First-principles data

Q: What does r²SCAN+rVV10 give for MnZnSe₂ (space group P4̄m2, no. 115)?
A: The maximum site-projected spin moment is 4.245 μ_B.

Q: What does r2SCAN meta-GGA give for stannite-type Cu₂MnSnS₄?
A: The maximum site-projected spin moment is 4.304 μ_B.
When it is measured, the ordered moment is 4.28 μB (for Mn, at 2 K, by neutron diffraction, on a single crystal).

Q: What does MS1 give for Cs₂VI₃F (space group Immm, no. 71) (+3% strain applied along the [010] axis)?
A: The maximum site-projected spin moment is 2.694 μ_B.

Task: estimate the HSE06 hybrid DFT result for Ba₂FeTaO₆ (space group Fm3̄m, no. 225) (remark: not the ground state).
Answer: maximum site-projected spin moment 4.214 μ_B

Q: What does AM05 give for Ba₂CrSbSO₅ (space group I4mm, no. 107)?
A: The maximum site-projected spin moment is 2.822 μ_B.

Q: What does rev-vdW-DF2 give for BaSrLaRuO₆ (space group R3, no. 146) (+1.5% strain applied along the [112̄0] axis) (remark: not the ground state)?
A: The maximum site-projected spin moment is 1.948 μ_B.

Task: estimate the HSE06 hybrid DFT result for TiMnGa2 (space group P4/mmm).
Answer: maximum site-projected spin moment 4.258 μ_B

Q: What does LDA+U give for CoC2N2S2 (space group P-1)?
A: The maximum site-projected spin moment is 2.415 μ_B.
Measurements on CoC2N2S2 (C2/m) find an ordered moment of 3.018 μB (for Co, 1.5 K, powder neutron diffraction).

Q: What does optB88-vdW give for wolframite-type NiMoO₄ (remark: not the ground state)?
A: The maximum site-projected spin moment is 1.519 μ_B.
In experiments on NiMoO4 (C2/m), the ordered moment is 1.62 μB (for Ni, 1.5 K, neutron powder diffraction).

Task: estimate the HSE06 hybrid DFT result for NaMnO₂ (space group P2/c, no. 13).
Answer: maximum site-projected spin moment 3.441 μ_B
Experiment gives NaMnO2 (C2/m) an ordered moment of 2.92 μB (for Mn).

Task: estimate the r2SCAN meta-GGA result for CuSnF₆ (space group P1̄, no. 2) (-4.5% strain applied along the [010] axis).
Answer: maximum site-projected spin moment 0.816 μ_B, strain-induced change in total energy 2.575 meV per atom and σ (uniaxial, tension positive) -1.477 GPa

Task: estimate the DFT-LDA result for CuCrO₂ (space group Cmcm, no. 63) (-3% strain applied along the [100] axis).
Answer: maximum site-projected spin moment 2.812 μ_B
In experiments on unstrained CuCrO2 (R-3m), the ordered moment is 2.8 μB (single crystal, for Cr, 5 K, neutron diffraction).

Q: What does HSE06 hybrid DFT give for Cs₂PuCl₆ (space group P3̄m1, no. 164) (+0.8% isotropic strain within the (112̄0) plane)?
A: The maximum site-projected spin moment is 4.245 μ_B.

Q: What does PBEsol+SOC give for MnTe (space group Cmc2₁, no. 36) (+2.4% strain applied along the [100] axis)?
A: The maximum site-projected spin moment is 4.033 μ_B and the magnitude of the largest atomic orbital magnetic moment is 0.036 μ_B.
As measured, unstrained MnTe (NiAs type, P63/mmc) has an ordered moment of 5 μB (for Mn).

Q: What does DFT (PBEsol) give for cubic MnZrF6 (space group Fm-3m) (-1% biaxial strain in the (001) plane)?
A: The maximum site-projected spin moment is 4.329 μ_B, the strain-induced change in total energy is 2.114 meV per atom and the mean biaxial stress (tension positive) is -2.022 GPa.

Q: What does HISS give for Hf₂TaMoS₄Se₄ (space group C2/m, no. 12) (remark: not the ground state)?
A: The maximum site-projected spin moment is 2.223 μ_B.

Task: estimate the TM result for MgFeO₄ (space group Pnc2, no. 30).
Answer: maximum site-projected spin moment 2.004 μ_B

Task: estimate the HSE06 hybrid DFT result for MnZn3Te4 (space group P-42m).
Answer: maximum site-projected spin moment 4.611 μ_B

Q: What does PBEsol+SOC give for SrMn₂As₂ (space group I4/mmm, no. 139) (at a pressure of 0.5 GPa)?
A: The maximum site-projected spin moment is 3.477 μ_B and the magnitude of the largest atomic orbital magnetic moment is 0.020 μ_B.
In the lab, SrMn2As2 (trigonal CaAl2Si2-type, P-3m1) at ambient pressure shows an ordered moment of 3.6 μB (for Mn, neutron diffraction).

Task: estimate the DFT-LDA result for EuOH (space group R3̄m, no. 166) (-4.5% isotropic strain within the (0001) plane).
Answer: maximum site-projected spin moment 6.077 μ_B

Q: What does r²SCAN+rVV10 give for CaFe2I6 (space group C2/m)?
A: The maximum site-projected spin moment is 3.578 μ_B.

Task: estimate the HSE06 hybrid DFT result for Sr₂Mn₃As₂O₂ (space group I4̄m2, no. 119) (lattice parameters set to Ba₂Mn₃As₂O₂ values).
Answer: maximum site-projected spin moment 4.442 μ_B
When unstrained Sr2Mn3As2O2 (I4/mmm) is measured, the ordered moment is 3.5 μB (for Mn, 4 K, neutron powder diffraction).

Q: What does r²SCAN+rVV10 give for K2MnCl4Br2 (space group I4/mmm)?
A: The maximum site-projected spin moment is 3.123 μ_B.

Task: estimate the vdW-DF2 result for Mg4MnSe2Te3 (space group Imm2) (on the lattice of Cd4MnSe2Te3).
Answer: maximum site-projected spin moment 4.249 μ_B